## Ni5PbSi in P4/mmm, fixed Ni5GeSi cell
r²SCAN results
⟨d_NN⟩: 2.300 Å
mean bond length between the Pb site and its 12 nearest neighbours: 2.566 Å

## Mn2CoIn in F-43m
GGA-PBEsol results
remark: doubtful
magnetic moment per atom: 0.49 μB/atom
expt.: saturation moment per atom = 0.475 μB (polycrystal, 5 K, SQUID)

## Fe7Pb in I4/mmm
r²SCAN results
magnetic moment per atom: 2.25 μB/atom

## Zr3Ru3Si2Ge in P-62m, P-62m site ordering, fraction of unlike pairs = 42%
PET-OMAD-S (machine-learned potential) results
E_f: -0.95 eV atom⁻¹

## AgC2N3 in Cmcm, uniaxial strain ∥ [001]: +2%
HSE results
remark: doubtful
reciprocal of the direction-averaged inverse hole effective mass: 1.402 m_e

## ordered Mg0.2Cd0.4Zn0.4O in P1, (001) in-plane biaxial strain of -3%, no out-of-plane cell relaxation
r²SCAN results
remark: doubtful
reciprocal of the direction-averaged inverse hole effective mass: 0.654 m_e

## Sr4CoNi3Ga8 in Cm
SevenNet-l3i5 (machine-learned potential) results
volume per atom: 20.6 A^3/atom

## HfSn2S5Se in Cm, at 1 GPa
r²SCANh results
theoretical bandgap: 1.40 eV